| Formula | Space group | System | Theory | Remark | Highest zone-center phonon frequency [cm⁻¹] | measured |
|---|---|---|---|---|---|---|
| Cs3BrI2 | C2/m, #12 | - | PET-OMAD-S (machine-learned potential) | without LO-TO splitting | 75 | - |
| Cd2HfTiO6 | I4/m | - | SevenNet-0 (machine-learned potential) | without LO-TO splitting | 805 | - |
| wurtzite InP | P63mc | - | BLYP | without LO-TO splitting | 295 | InP (zinc blende, F-43m): highest zone-centre phonon 302 cm⁻¹ (confocal micro-Raman) |
| ZrSiC2 | R3m, #160 | - | PET-OMat-S (machine-learned potential) | without LO-TO splitting | 749 | - |
| AlGa4InN6 | Cm, #8 | - | r2SCAN | without LO-TO splitting | 708 | - |
| SnSi3Ge4 | Pmm2 | +1% biaxial strain in the (001) plane | PBE | without LO-TO splitting | 384 | - |
| tetragonal lead(II) titanate | - | - | PBEsol | without LO-TO splitting | 653 | highest zone-centre phonon 626.8 cm⁻¹ (tetragonal perovskite, ceramic, 300 K, unpolarised Raman) |
| beta-gallium monoselenide | - | +2.4% (0001) biaxial strain, out-of-plane dimension fixed | PBE+D3(BJ) | without LO-TO splitting | 292 | unstrained GaSe (hexagonal layered (beta), P63/mmc): highest zone-centre phonon 306.4 cm⁻¹ (single crystal, Raman scattering) |